Calculated properties

compound; symmetry; case; functional; result; experiment
CaCu₃Al₂Os₂O₁₂; #201; -; r2SCAN+U; "shear modulus μ 122 GPa; E-modulus 311 GPa"; -
BaVO₃; #194; -; DFT-r2SCAN; formation enthalpy -2.98 eV per atom; -
Sc₄Zr₅S₉; #187; (101̄2)-oriented surface; r2SCAN+rVV10; surface energy per unit area 1.60 J m-2; -
Cu₂Hf₂O₅; #71; -; DFT-r2SCAN; calculated minimum direct band gap 1.30 eV; -
Mn₂Sc₂Se₅; #12; -; r2SCAN+rVV10; formation enthalpy -1.47 eV per atom; -
Zr₂Ti₂N₃; #12; -; DFT-r2SCAN; incompressibility 220 GPa; -
CoGaSe₃; #36; -; PET-MAD, harmonic, on a structure that the potential relaxed and DFT didn't; "minimum optical mode frequency at Γ from a machine-learning force field (MLFF, imaginary modes negative) 45 cm-1; MLIP highest zone-center phonon frequency without the non-analytical correction 296 cm-1; lowest cell-doubling zone-boundary phonon frequency (MLIP, imaginary modes shown as negative) 3 cm-1; imaginary soft-mode frequency from an ML potential (most negative value, 0 if none) 0 cm-1; upper limit of the phonon spectrum predicted by an ML potential 296 cm-1; average phonon frequency from a machine-learning interatomic potential 179 cm-1"; -
NaNbO₃; #2; -; DFT-r2SCAN; formation enthalpy -2.59 eV per atom; NaNbO3 (Pbcm): formation enthalpy = -1315.9 kJ/mol (298 K)
AgGa₂ZrO₆; #7; -; DFT-r2SCAN; volume per atom 11.4 Å³/atom; -
Y2PtSe5; P21/m; -; r2SCAN+rVV10; formation enthalpy -1.47 eV per atom; -
ZnIn₂GeN₄; #33; -; DFT-r2SCAN; formation enthalpy -0.20 eV per atom; -
SrTaSO₇; #1; -; DFT-r2SCAN; calculated minimum direct band gap 1.44 eV; -
Sr₃NiZn₂Sb₄; #2; -; DFT-r2SCAN; "ρ 5.54 g/cm^3; energy relative to the most stable decomposition products 66 meV atom⁻¹; cohesive energy 3.08 eV per atom; N(EF) 0.14 per eV per atom"; -
TlRuO₄; #2; -; DFT-r2SCAN; "site magnetic moment (max.) 1.18 Bohr magnetons; net magnetization 0.00 T; absolute spin polarisation at the Fermi level 0.00 %"; -
Hf5Nb3; Immm; -; DFT-r2SCAN; volume per atom 20.7 Å³/atom; -
Cu₂PtRuO₅; #6; -; DFT-r2SCAN; "ρ 8.15 g/cm^3; energy relative to the most stable decomposition products 64 meV atom⁻¹; cohesive energy 4.58 eV per atom; N(EF) 0.26 per eV per atom"; -
Bi₂NiS₅; #166; -; r2SCAN+rVV10; formation enthalpy -0.19 eV per atom; -
Rb2ZnCr2Se4; P42/nnm; -; r2SCAN+rVV10; "shear modulus μ 13 GPa; E-modulus 32 GPa"; -
Co₂IrO₄; #164; -; r2SCAN+U; calculated band gap 0.00 eV; -
SrC2-II; C2/c; -; r2SCANh; volume per atom 19.2 Å³/atom; volume = 19.25 Å³/atom (diffraction)
Mn₂O₃; #15; -; r2SCAN+U; incompressibility 171 GPa; Mn2O3 (Ia-3): bulk modulus = 169.1 GPa (powder, synchrotron X-ray diffraction in a diamond anvil cell)
ZnSi₂O₅; #4; -; DFT-r2SCAN; "ρ 3.11 g/cm^3; energy relative to the most stable decomposition products 23 meV atom⁻¹; cohesive energy 5.79 eV per atom"; -
Li₂Ti₅Se₈; #12; double counting: fixed, bands: r2scan, kelvin: 600; r2SCAN+DMFT at 600 K with a fixed double counting, paramagnetic; "charge gap of the paramagnetic DMFT solution 0.0 eV; largest long-time local moment (z component, paramagnetic DMFT) 0.88 Bohr magnetons; largest unscreened (instantaneous) local moment along one axis within DMFT 1.61 Bohr magnetons"; -
half-Heusler LaPtBi; F-43m; reaction: uptake_N2; the RPA on a reaction (on r2SCAN's orbitals); energy released by reactive uptake of N₂ in the random-phase approximation 0.60 eV per molecule; -